Calculated properties

Formula & Symmetry & System & experiment & Method & Remark & Result \\
\hline
Sr2ZrSnO6 & P4mm & - & - & rigid-ion Morse (force field) & - & cell volume per atom 14 Å^3/atom \\
orthorhombic InGaTe$_{2}$ & I222 & - & - & r2SCAN & doubtful: it includes the strain energy of another functional's geometry & E$_{f}$ -0.3 eV per atom \\
Sr4ScMn2O9 & Fmm2 & - & - & PBE+U & - & cell volume per atom 14 Å^3/atom \\
orthorhombic NbIrCoNi & Pmmm & - & - & TPSS & - & E$_{f}$ -0.3 eV per atom \\
orthorhombic HfTi$_{3}$Si$_{4}$ & Pmc2$_{1}$ & - & - & r2SCAN & - & cell volume per atom 15 Å^3/atom \\
trigonal Dy$_{2}$MnFe$_{4}$Ge$_{8}$ & P$\bar{3}$m1 & - & - & PBE & - & E$_{f}$ -0.2 eV per atom \\
MgSnN2 & P3m1 & - & - & LDA & - & bulk modulus B 126 GPa \\
SnSi7 & Pm & -1.5% biaxial strain in the (001) plane & - & PBE & - & longest center-to-vertex distance in the Sn coordination polyhedron 2.580 Å; (001) out-of-plane strain 1.119 % \\
tetragonal SrFCl & P4/nmm & - & bulk modulus 53.7 GPa & SevenNet-l3i5 (machine-learned potential) & - & bulk modulus B 48 GPa \\
rhombohedral Nb$_{2}$Si$_{3}$C$_{5}$ & R3m & - & - & vdW-DF2 & - & DOS near E$_{F}$ (about ±0.2 eV) 0.234 states/eV per atom \\
cubic ScIr & Pm$\bar{3}$m & in the unit cell of LuIr & - & PET-OMAD-S (machine-learned potential) & without LO-TO splitting & top zone-centre optical mode 159 cm-1 \\
orthorhombic NiCuZn$_{2}$ & Pmmm & - & - & vdW-DF-cx & - & lowest zone-center optical phonon frequency (negative if imaginary) 151.6 cm-1 \\
monoclinic Zr$_{2}$WTiO$_{8}$ & Pm & - & - & r2SCAN+rVV10 & doubtful: it includes the strain energy of another functional's geometry & E$_{f}$ -3.2 eV per atom \\
monoclinic HfTaNb$_{2}$N$_{4}$ & P2/m & - & - & optB88-vdW & - & theoretical energy gap 0.0 eV \\
monoclinic OsSbSe & P2$_{1}$/c & - & - & HSE06 & - & theoretical E$_{g}$^dir 2.059 eV \\
tetragonal WMoO$_{6}$ & P4mm & - & - & PBEsol & - & theoretical energy gap 0.2 eV \\
hexagonal YPtGa & P$\bar{6}$2m & - & - & PBEsol & - & theoretical energy gap 0.0 eV \\
Cd5Pb3Te8 & Cm & - & - & SCAN & - & theoretical E$_{g}$^dir 1.341 eV \\
monoclinic Be$_{5}$CoO$_{6}$ & Cm & - & - & HSEsol & not the ground state & highest spin moment of any atom 2.381 μB \\
SiGe & P63/mmc & - & - & SevenNet-0 (machine-learned potential) & doubtful: it relaxed to a cell whose proportions differ from the given one's by over 8% & cell volume per atom 18 Å^3/atom \\
monoclinic Sb$_{2}$Ti$_{2}$V$_{2}$O$_{11}$ & C2/m & - & - & r2SCAN & - & magnetization M 0.1 μ_B/atom \\
GeYSbSe$_{4}$ & - & ultrathin sheet, in the unit cell of GeBiSbSe$_{4}$ & - & HSE06@PBE & - & theoretical E$_{g}$^dir 1.824 eV \\
cubic Li$_{2}$AuSn & F$\bar{4}$3m & P = 4.5 GPa & Li2AuSn (F-43m) at ambient pressure: volume 16.68 Å³/atom (diffraction) & optB88-vdW & - & cell volume per atom 17 Å^3/atom \\
SnGe & P3m1 & -1% biaxial strain in the (0001) plane & - & r2SCAN & - & theoretical energy gap 0.0 eV \\